MgC2 (P42/mnm); HSE06; cell length a 3.926 Å; lattice parameter c 4.943 Å; ρ 2.107 g/cc; mean nearest-neighbour (NN) spacing 1.547 Å; smallest first-neighbour distance of magnesium 2.154 Å; maximum first-shell bond length around magnesium 2.154 Å [experimental value: a = 3.934, c = 5.021 Å (powder, diffraction), density = 2.1 g/cm³ (tetragonal)]
KHf3O2 (Immm); PBEsol; heat of formation -1.22 eV/atom